First-principles data

[HSE06@PBE] GaAlO3 (R3c), -1% biaxial strain in the (0001) plane: computed direct band gap = 6.220 eV; vs measured: GaAlO3 (alloy, R-3c): band gap 6.45 eV (film, XPS energy-loss onset)